DFT results

Crystal & Space group & Case & Theory & Volume [Å³/atom] & lab value \\
\hline
Fe₂CoPd & P4/mmm, no. 123 & -2.4% uniaxial strain along [001] & PBEsol & 12.0 & - \\
InCu₇O₄ & C2/m, no. 12 & - & optB88-vdW & 14.7 & - \\
GaS & Fm-3m & - & PBE+D4 & 17.6 & GaS (P63/mmc): volume 21.57 Å³/atom (diffraction) \\
V₂SSe₂ & P-3m1, no. 164 & - & PBE+D3(BJ) & 22.7 & - \\
Pb₄SSe₃ & P4/mmm, no. 123 & - & PBEsol & 27.6 & - \\
CdZnSeTe & R3m, no. 160 & - & r²SCAN & 28.5 & - \\
rutile NbO₂ & - & at 6 GPa & PBEsol & 11.3 & NbO2 (I41/a) at ambient pressure: volume 11.69 Å³/atom (diffraction) \\
B2 NbRu & Pm-3m, no. 221 & - & LDA & 15.3 & volume 16.14 Å³/atom (diffraction) \\
SrPt2As2 & P4/nmm & +3% biaxial strain in the (001) plane & PBEsol & 20.0 & - \\
HgZnTe₂ & P3m1, no. 156 & - & Stillinger-Weber (force field) & 30.9 & - \\
MoOS & P4/nmm, no. 129 & - & PBE+D3(BJ) & 13.5 & - \\
InGaN₂ & P3m1, no. 156 & at 8 GPa & PBE+D3(BJ) & 13.0 & - \\